Computed values

According to MS2, LaPdGaSn intermetallic (space group R3m, #160) (at the lattice parameters of LaPdGaAl) has an electronic density of states near the Fermi level (within about 0.2 eV) of 0.508 states/eV per atom and a mean Fermi velocity ⟨vF⟩ of 5.087 10⁵ m/s.
According to HSE06 hybrid DFT, the strontium lead selenide Sr3PbSe4 (space group Pmmm, #47) has a calculated energy gap of 2.58 eV.
At the HSE06 hybrid DFT level, lithium orthotantalate (Li3TaO4) (space group I-42m, #121) shows a ΔEf of -2.53 eV/atom.
According to HSE06 hybrid DFT, MgHfZnGa intermetallic (space group Pmmm, #47) has a lowest q = 0 optical phonon frequency ν_opt (minus sign if imaginary) of 121.1 1/cm.
At the DFT (PBEsol) level, vanadium aluminum carbide (V2AlC) (space group R-3m, #166) shows a B0 of 175 GPa. In experiments on V2AlC (P63/mmc), the bulk modulus is 152 GPa (polycrystal, ultrasonic speeds of sound).
According to DFT (PBEsol), Au2AgNiIn2 intermetallic (space group C2, #5) (biaxial ε∥ = +2%, (010) plane) has an atomic volume of 18.1 Å³ per atom.
At the HSE06 hybrid DFT level, Si2Se2SO (space group C2, #5) shows a calculated energy gap of 3.63 eV.
According to DFT (PBEsol), the mercury zinc selenide HgZn2Se3 (space group C2, #5) has a B0 of 54 GPa.